DFT results

Li1 Zn1 in Pm-3m
functional: DFT-PBEsol
volume: 14.0 Å^3/atom
experiment: Li1 Zn1 (Fd-3m): volume 15.14 Å³/atom (diffraction)

Mg1 O4 Zn3 in I-42m, (001) plane strained biaxially by +2.4%
functional: DFT-PBEsol
strain-induced change in total energy: 3.465 meV per atom
half-trace of the in-plane stress tensor (compression negative): 2.034 GPa

cubic SrTiO3 in Pm-3m, (111) plane strained biaxially by +1%
functional: GW (G0W0 from LDA)
computed band gap: 3.17 eV
experiment: unstrained SrTiO3 (cubic perovskite, Pm-3m): band gap 3.2 eV

K3CrV2O8 in P-3m1
functional: DFT-r2SCAN
highest spin moment of any atom: 2.790 μB

Ba1 Co2 La1 O6 in P4/mmm, (001) plane strained biaxially by -2%
functional: DFT-PBEsol
remark: doubtful
total magnetic moment per atom: 0.43 μB per atom
experiment: unstrained Ba0.5La0.5CoO3 (P4/mmm): saturation moment per atom 0.4 μB (5 K, SQUID magnetometry)

C5 Si4 Sn1 in P3m1, -3.6% biaxial strain parallel to (0001), zero out-of-plane strain
functional: DFT-PBE
wavenumber of the lowest-lying optical phonon at the Brillouin zone centre (negative if imaginary): 98.94 cm^-1

La1 O4 Ta1 in Cmc21, (001) plane strained biaxially by +3.6%
functional: PBE+rVV10L
computed band gap: 3.04 eV

Mg1 O3 Pb1 in R3c
functional: PBE0@PBE
computed band gap: 2.42 eV

Cu2 Fe1 Mo1 in Pmmm, cell parameters taken from MoFePt2
functional: DFT-PBEsol
electronic DOS in a window of about ±0.4 eV centered on the Fermi energy: 0.967 states/eV per atom
highest spin moment of any atom: 2.624 μB

Ga1 Sb1
functional: MS2
remark: doubtful: the result may have an error that comes from the set-up or the analysis
Vickers hardness HV from an empirical formula: 1.570 GPa
longitudinal sound velocity vl (polycrystalline): 3.149 km/s
aggregate shear-wave velocity VS: 1.365 km/s
θD from the mean sound velocity: 150.3 K
experiment: Vickers hardness 3.9 GPa, longitudinal speed of sound 4.26 km/s (298 K), transverse speed of sound 2.52 km/s, Debye temperature 270 K (sphalerite, at 80 K)

BeHg3S3Te in Pmm2
functional: MACE-MPA-0 (machine-learned potential)
formation energy: -0.01 eV/atom

Cd2BiAsS6 in P-31c
functional: DFT-PBE
volume: 25.7 Å^3/atom

cubic BaSnO3 in Pm-3m
functional: WC
formation energy: -2.33 eV/atom

Li1 Na1 Nb2 O6 in R3, P = 8 GPa
functional: GW (G0W0 from PBE)
computed minimum direct band gap: 4.773 eV

MoTe2, sheet, -0.5% biaxial strain in its plane
functional: DFT-PBE
wavenumber of the lowest-lying optical phonon at the Brillouin zone centre (negative if imaginary): 113.7 cm^-1

cotunnite-type CaH2, (010) plane strained biaxially by -2.4%
functional: PET-OMat-S (machine-learned potential)
strain-induced change in total energy: 4.549 meV per atom
half-trace of the in-plane stress tensor (compression negative): -2.565 GPa

rutile-type SiO2
functional: DFT-PBEsol
remark: doubtful
relative energy E_rel (reference: Cmce structure): 54.14 meV per atom

Na2PdC2 in P-3m1, +1.2% biaxial strain in the (0001) plane
functional: WC
strain-induced change in total energy: 1.117 meV per atom
half-trace of the in-plane stress tensor (compression negative): 0.778 GPa

hexagonal La2O2S in P-3m1, +1.5% biaxial strain in the (0001) plane
functional: DFT-PBE
strain component in the direction normal to (0001): -1.278 %

Al1 Ga1 In1 Sb3 in P3m1
functional: DFT-PBE
formation energy: -0.14 eV/atom

Zr2HfO6 in P-3m1
functional: DFT-PBE
computed band gap: 3.39 eV

rhombohedral perovskite KNbO3, (0001) plane strained biaxially by -0.8%
functional: DFT-PBE
conduction-band effective mass: 0.84 m_0

In2 O8 P1 V1 in Amm2, (001) plane strained biaxially by +1.2%
functional: DFT-r2SCAN
conduction-band effective mass: 0.60 m_0

Ge2 Si3 in Cm, P = 1 GPa
functional: DFT-PBE
lattice constant a: 13.03 angstrom
b: 3.936 angstrom
c lattice constant: 9.629 angstrom
density: 3.547 g/cm3
average nearest-neighbor distance: 2.384 angstrom
minimum distance from Si to its nearest neighbors: 2.355 angstrom

defect stannite ZnIn2Se4
functional: HSE06@PBE
computed minimum direct band gap: 1.583 eV
experiment: ZnIn2Se4 (I-42m): band gap 1.82 eV (film, 293 K, optical absorption)

Hf2 N5 Ti2 Zr1 in I4/mmm
functional: DFT-PBE
volume: 11.1 Å^3/atom

S2 Sn1 Zn1 in P4/nmm, P = 2 GPa
functional: r2SCAN+rVV10
lattice constant a: 4.783 angstrom
c lattice constant: 7.872 angstrom
density: 4.578 g/cm3
average nearest-neighbor distance: 2.529 angstrom

Al1 Ga2 N4 Y1 in I-4
functional: PET-OMAD-S (machine-learned potential)
volume: 12.5 Å^3/atom

NbMnB2 in Amm2, spins alternating (100) planes
functional: DFT-PBE
volume: 10.0 Å^3/atom

Al2 As1 Ga2 P3 in Amm2
functional: revPBE
remark: doubtful: it includes the strain energy of another functional's geometry
formation energy: -0.49 eV/atom

rutile TaO2
functional: DFT-PBE
volume: 12.0 Å^3/atom
experiment: TaO2 (I41/a): volume 11.31 Å³/atom (diffraction)

Nb4 Ru7 Ta3 in P4mm, (001) plane strained biaxially by +1.5%
functional: DFT-PBEsol
electronic DOS in a window of about ±0.4 eV centered on the Fermi energy: 0.982 states/eV per atom